P5N5Br10 (P-1): calculated and measured properties

Volume
- calculated, r2SCAN+rVV10: 25.51 Å³/atom
- experiment: 25.67 Å³/atom (diffraction)